PET-OMAD-S (machine-learned potential) gives rock-salt KBr (under 3 GPa pressure) a G<sub>Hill</sub> of 9.81 GPa, a modulus of elasticity (Hill average) of 26.51 GPa, an elastic constant C<sub>11</sub> of 71.66 GPa, an elastic constant C<sub>12</sub> of 8.84 GPa, an elastic constant C<sub>44</sub> of 3.26 GPa and a Poisson's ratio (Hill) of 0.352. In the lab, KBr (Fm-3m) at ambient pressure shows a Poisson's ratio of 0.283 (298.15 K). In the lab, KBr (NaCl type, Fm-3m) at ambient pressure shows a C44 of 5 GPa (single crystal). In the lab, KBr (cubic, Fm-3m) at ambient pressure shows a Young's modulus of 26.9 GPa (single crystal) and a C12 of 5.8 GPa (single crystal, 298 K). In the lab, KBr (rock-salt, Fm-3m) at ambient pressure shows a C11 of 34.6 GPa (single crystal, 293 K). In the lab, KBr (rocksalt, Fm-3m) at ambient pressure shows a shear modulus of 7.2 GPa.
DFT-PBEsol gives Sc<sub>2</sub>GaN<sub>3</sub> (space group No. 139) a G<sub>Hill</sub> of 145.3 GPa, a modulus of elasticity (Hill average) of 354.6 GPa, an elastic constant C<sub>11</sub> of 421.7 GPa, an elastic constant C<sub>12</sub> of 69.08 GPa and an elastic constant C<sub>13</sub> of 137.1 GPa.
PET-OMAD-S (machine-learned potential) gives Rh<sub>2</sub>AlZn (space group No. 123) a G<sub>Hill</sub> of 96.70 GPa, a modulus of elasticity (Hill average) of 248.3 GPa, a highest Gamma-point phonon wavenumber of the calculated cell of 327.9 cm^-1, a RhZn–RhAl mixing energy (Pm-3m endmembers as reference) of -46.77 meV/atom, a Poisson's ratio (Hill) of 0.284 and an isotropic aggregate V<sub>P</sub> of 5.818 km s⁻¹.
rev-vdW-DF2 predicts that BN (space group No. 187) has a G<sub>Hill</sub> of 95.91 GPa, a modulus of elasticity (Hill average) of 233.8 GPa, an elastic constant C<sub>11</sub> of 883.0 GPa, an elastic constant C<sub>12</sub> of 195.4 GPa and an elastic constant C<sub>13</sub> of -0.61 GPa. In the lab, BN (cubic, F-43m) shows a shear modulus of 409 GPa (isotropic average). In the lab, BN (hexagonal, P63/mmc) shows a Young's modulus of 35 GPa (ceramic, hot-pressed, perpendicular to pressing direction).
DFT-PBEsol gives CuInTe2 (space group I-42d) a G<sub>Hill</sub> of 20.82 GPa, a modulus of elasticity (Hill average) of 54.97 GPa, an elastic constant C<sub>11</sub> of 68.38 GPa, an elastic constant C<sub>12</sub> of 42.68 GPa, an elastic constant C<sub>13</sub> of 42.01 GPa and an elastic constant C<sub>33</sub> of 67.61 GPa. Experiment gives it a Young's modulus of 64 GPa (chalcopyrite, ultrasound).
GFN1-xTB (tight binding) gives Ag<sub>2</sub>BrCl (space group No. 123) a G<sub>Hill</sub> of 8.77 GPa, a modulus of elasticity (Hill average) of 25.00 GPa, an AgCl–AgBr mixing energy (Fm-3m endmembers as reference) of -3.246 meV/atom, a Poisson's ratio (Hill) of 0.426, an isotropic aggregate V<sub>P</sub> of 3.408 km s⁻¹ and a transverse wave speed c<sub>T</sub> in a polycrystalline solid of 1.225 km s⁻¹.
PET-OMAD-S (machine-learned potential) gives Cu (space group Fm-3m) (at 6 GPa) a G<sub>Hill</sub> of 59.87 GPa, a modulus of elasticity (Hill average) of 161.9 GPa, an elastic constant C<sub>11</sub> of 221.9 GPa, an elastic constant C<sub>12</sub> of 163.7 GPa, an elastic constant C<sub>44</sub> of 96.63 GPa and a Poisson's ratio (Hill) of 0.353. In experiments on Cu (Fm-3m) at ambient pressure, the shear modulus is 48.3 GPa (293 K, 99.9% purity), the C11 is 168.3 GPa (single crystal, 298 K), the C12 is 121.4 GPa (single crystal, 300 K), the C44 is 75.4 GPa (single crystal, 298 K, adiabatic) and the Poisson's ratio is 0.35 (annealed). In experiments on Cu (fcc, Fm-3m) at ambient pressure, the Young's modulus is 117 GPa.
PET-OMAD-S (machine-learned potential) predicts that YTlSe2 (space group R-3m) has a G<sub>Hill</sub> of 23.23 GPa, a modulus of elasticity (Hill average) of 58.93 GPa, an elastic constant C<sub>11</sub> of 74.22 GPa, an elastic constant C<sub>12</sub> of 22.73 GPa, an elastic constant C<sub>13</sub> of 28.91 GPa and an elastic constant C<sub>33</sub> of 71.95 GPa.
DFT-PBEsol gives MgZnO<sub>2</sub> (space group No. 156) (under biaxial strain of -2% in the (0001) plane) a G<sub>Hill</sub> of 41.39 GPa, a modulus of elasticity (Hill average) of 113.3 GPa, an elastic constant C<sub>11</sub> of 206.3 GPa, an elastic constant C<sub>12</sub> of 123.7 GPa and an elastic constant C<sub>13</sub> of 106.3 GPa.
PET-OMAD-S (machine-learned potential) gives AlBP<sub>2</sub> (space group No. 115) a G<sub>Hill</sub> of 60.67 GPa, a modulus of elasticity (Hill average) of 154.0 GPa, an elastic constant C<sub>11</sub> of 193.1 GPa, an elastic constant C<sub>12</sub> of 44.91 GPa, an elastic constant C<sub>13</sub> of 79.09 GPa and an elastic constant C<sub>33</sub> of 216.8 GPa.
DFT-PBEsol gives CsCl-type CsI (space group No. 221) a G<sub>Hill</sub> of 7.93 GPa, a modulus of elasticity (Hill average) of 19.71 GPa, an elastic constant C<sub>11</sub> of 24.94 GPa, an elastic constant C<sub>12</sub> of 6.76 GPa and an elastic constant C<sub>44</sub> of 7.23 GPa. In the lab, it shows a shear modulus of 7.3 GPa (CsCl type), a Young's modulus of 18 GPa (cubic, polycrystal, 293 K), a C11 of 24.46 GPa (CsCl type, single crystal, 298 K), a C12 of 6.59 GPa (CsCl type, single crystal, 286 K, adiabatic) and a C44 of 6.3 GPa (293 K).
DFT-PBEsol predicts that PbSb2O6-type SrSb<sub>2</sub>O<sub>6</sub> (space group No. 162) has a G<sub>Hill</sub> of 47.72 GPa, a modulus of elasticity (Hill average) of 123.2 GPa, an elastic constant C<sub>11</sub> of 226.4 GPa, an elastic constant C<sub>12</sub> of 106.8 GPa and an elastic constant C<sub>13</sub> of 52.99 GPa.
PET-OMAD-S (machine-learned potential) gives MgCdS<sub>2</sub> (space group No. 156) a G<sub>Hill</sub> of 16.23 GPa, a modulus of elasticity (Hill average) of 44.49 GPa, an elastic constant C<sub>11</sub> of 80.42 GPa, an elastic constant C<sub>12</sub> of 49.83 GPa, an elastic constant C<sub>13</sub> of 43.08 GPa and an elastic constant C<sub>33</sub> of 84.67 GPa.
DFT-PBEsol gives 2H delafossite CuInO<sub>2</sub> a G<sub>Hill</sub> of 36.58 GPa, a modulus of elasticity (Hill average) of 100.6 GPa, an elastic constant C<sub>11</sub> of 179.0 GPa, an elastic constant C<sub>12</sub> of 78.00 GPa and an elastic constant C<sub>13</sub> of 108.4 GPa.
PET-OMAD-S (machine-learned potential) gives scheelite SrWO<sub>4</sub> a G<sub>Hill</sub> of 30.34 GPa, a modulus of elasticity (Hill average) of 79.45 GPa, an elastic constant C<sub>11</sub> of 116.7 GPa, an elastic constant C<sub>12</sub> of 63.87 GPa, an elastic constant C<sub>13</sub> of 42.48 GPa and an elastic constant C<sub>33</sub> of 100.2 GPa.
PET-OMAD-S (machine-learned potential) gives Y4SeS3 (space group Pm-3m) a G<sub>Hill</sub> of 35.56 GPa, a modulus of elasticity (Hill average) of 94.64 GPa, a highest Gamma-point phonon wavenumber of the calculated cell of 278.0 cm^-1, an YS–YSe mixing energy (Fm-3m endmembers as reference) of 17.42 meV/atom, a Poisson's ratio (Hill) of 0.331 and an isotropic aggregate V<sub>P</sub> of 5.178 km s⁻¹.
DFT-PBEsol gives Mg<sub>3</sub>ZnO<sub>4</sub> (space group No. 123) (under biaxial strain of -1.6% in the (001) plane) a G<sub>Hill</sub> of 115.6 GPa, a modulus of elasticity (Hill average) of 285.3 GPa, an elastic constant C<sub>11</sub> of 368.1 GPa, an elastic constant C<sub>12</sub> of 93.74 GPa and an elastic constant C<sub>13</sub> of 109.1 GPa.
DFT-PBEsol predicts that Al<sub>4</sub>Sb<sub>3</sub>P (space group No. 215) has a G<sub>Hill</sub> of 32.39 GPa, a modulus of elasticity (Hill average) of 82.42 GPa, a highest Gamma-point phonon wavenumber of the calculated cell of 363.5 cm^-1, an AlSb–AlP mixing energy (F-43m endmembers as reference) of 46.34 meV/atom, a Poisson's ratio (Hill) of 0.273 and a hardness (Vickers, empirical estimate) of 4.890 GPa.
PET-OMAD-S (machine-learned potential) predicts that wurtzite HgS has a G<sub>Hill</sub> of 13.30 GPa, a modulus of elasticity (Hill average) of 37.07 GPa, an elastic constant C<sub>11</sub> of 76.43 GPa, an elastic constant C<sub>12</sub> of 53.05 GPa, an elastic constant C<sub>13</sub> of 43.33 GPa and an elastic constant C<sub>33</sub> of 92.42 GPa.
PET-OMAD-S (machine-learned potential) gives rock-salt InTe (under 6 GPa pressure) a G<sub>Hill</sub> of 22.62 GPa, a modulus of elasticity (Hill average) of 61.91 GPa, an elastic constant C<sub>11</sub> of 144.6 GPa, an elastic constant C<sub>12</sub> of 45.31 GPa, an elastic constant C<sub>44</sub> of 12.52 GPa and a Poisson's ratio (Hill) of 0.368.
PET-OMAD-S (machine-learned potential) gives CaPb (space group P4/mmm) a G<sub>Hill</sub> of 18.38 GPa, a modulus of elasticity (Hill average) of 46.05 GPa, a highest Gamma-point phonon wavenumber of the calculated cell of 184.8 cm^-1, a Poisson's ratio (Hill) of 0.253, an isotropic aggregate V<sub>P</sub> of 2.784 km s⁻¹ and a transverse wave speed c<sub>T</sub> in a polycrystalline solid of 1.602 km s⁻¹.
DFT-PBEsol predicts that MgGa<sub>2</sub>GeN<sub>4</sub> (space group No. 82) has a G<sub>Hill</sub> of 94.44 GPa, a modulus of elasticity (Hill average) of 240.0 GPa, an elastic constant C<sub>11</sub> of 242.7 GPa, an elastic constant C<sub>12</sub> of 139.9 GPa and an elastic constant C<sub>13</sub> of 137.9 GPa.
PET-OMAD-S (machine-learned potential) gives zinc-blende SiGe a G<sub>Hill</sub> of 46.31 GPa, a modulus of elasticity (Hill average) of 115.7 GPa, an elastic constant C<sub>11</sub> of 121.0 GPa, an elastic constant C<sub>12</sub> of 54.57 GPa, an elastic constant C<sub>44</sub> of 57.87 GPa and a highest Gamma-point phonon wavenumber of the calculated cell of 402.9 cm^-1.
PET-OMAD-S (machine-learned potential) gives Al<sub>4</sub>SbP<sub>3</sub> (space group No. 215) a G<sub>Hill</sub> of 36.77 GPa, a modulus of elasticity (Hill average) of 94.33 GPa, a highest Gamma-point phonon wavenumber of the calculated cell of 402.7 cm^-1, an AlSb–AlP mixing energy (F-43m endmembers as reference) of 49.99 meV/atom, a Poisson's ratio (Hill) of 0.283 and a hardness (Vickers, empirical estimate) of 5.553 GPa.